## Gd(OH)3 [P63/m]
DFT-PBE results
total magnetic moment per atom: 0.00 Bohr magnetons per atom
measured: saturation moment per atom = 0.9986 μB (powder, in a saturating field, 2 K, SQUID magnetisation)

## K₂AlCrF₆ [Fm-3m, No. 225]
r²SCAN+U results
atomic volume: 14.1 A^3/atom

## double perovskite Ba₂EuNbO₆ [I4/m, No. 87]
DFT-r2SCAN results
remark: the magnetic order is undecided
maximum atomic magnetic moment μ_max: 5.92 μB
volume magnetization μ_0M: 0.45 T
energy of the lowest non-ferromagnetic order relative to the ferromagnetic state: 0.0 meV per magnetic atom

## iron(III) niobate [C2/m, No. 12]
DFT-PBE results
E_f: -2.08 eV/atom

## Y₂ScH₃Te₃ [P6₃/mmc, No. 194]
GW (G0W0@r²SCAN) results
calculated electronic band gap: 2.29 eV

## CaBeCl₄ [I4₁/a, No. 88]
PBE0 results
calculated smallest direct gap: 7.70 eV
crystallographic density D_x: 2.45 g/cm³

## LuHfAs2 [P-4m2]
DFT-r2SCAN results
E_f: -0.80 eV/atom

## CsCuH₂ [I4/mcm, No. 140]
DFT-r2SCAN results
atomic volume: 21.5 A^3/atom

## Ag₂Pb₂O₃ [P-1, No. 2]
DFT-HSE06 results
calculated electronic band gap: 1.45 eV

## GdMg₄Ag₅ [P4/m, No. 83]
DFT-r2SCAN results
total magnetic moment per atom: 0.79 Bohr magnetons per atom

## freieslebenite AgPbSbS₃
DFT-r2SCAN results
E_f: -0.39 eV/atom

## LiVCl₃ [R3c, No. 161]
DFT-HSE06 results
E_g (HSE06): 3.96 eV